DFT results

According to r2SCAN+U, monoclinic iron(III) oxide (C2, No. 5) has a volume per atom of 10.5 Å^3/atom. Measurements on Fe2O3 (R-3c) find a volume of 10.06 Å³/atom (diffraction).
According to r2SCAN+rVV10, rhombohedral K1 Mg4 P3 (R-3m, No. 166) has a volume per atom of 23.0 Å^3/atom.
According to r2SCAN+U, CoMnF6 (R-3) has a volume per atom of 11.9 Å^3/atom.
According to r2SCAN+rVV10, rhombohedral Cd1 Cl1 O2 Tl1 (R-3m, No. 166) has a volume per atom of 18.1 Å^3/atom.
According to r2SCAN, monoclinic F3 Li4 Mn1 O2 (C2/m, No. 12) has a volume per atom of 8.5 Å^3/atom.
According to r2SCAN, tetragonal Ba1 Sn2 Zn2 (P4/nmm, No. 129) has a volume per atom of 25.6 Å^3/atom. Measurements on Ba1 Sn2 Zn2 (P4/nmm) find a volume of 24.92 Å³/atom (diffraction).
At the r2SCAN+rVV10 level, monoclinic beryllium pyrophosphate (C2/m, No. 12) shows a volume per atom of 12.6 Å^3/atom.
At the r2SCAN level, cubic Fe1 Ga1 Ni2 (Fm-3m, No. 225) shows a volume per atom of 11.6 Å^3/atom.
According to HSE06, tetragonal Ba2 F6 Zn1 (I4/mmm, No. 139) has a volume per atom of 15.4 Å^3/atom.
According to r2SCAN+rVV10, SeO2 (Pm) has a volume per atom of 16.6 Å^3/atom. As measured, SeO2 (P42/mbc) has a volume of 14.65 Å³/atom (173 K, diffraction).
At the PBEsol level, triclinic I2 Pb7 Te6 (P1, No. 1) shows a volume per atom of 35.9 Å^3/atom.
At the r2SCAN level, cubic Os1 Ru1 Si1 Ti1 (F-43m, No. 216) shows a volume per atom of 13.4 Å^3/atom.